* BaGd2NiO5 [Immm, no. 71]: DFT (r2SCAN) volume per atom 14.1 Å³ per atom; vs measured: volume 14.07 Å³/atom (diffraction)
* Hf8Ti24CuC20S16 [R3m, no. 160]: DFT (r2SCAN) volume per atom 13.3 Å³ per atom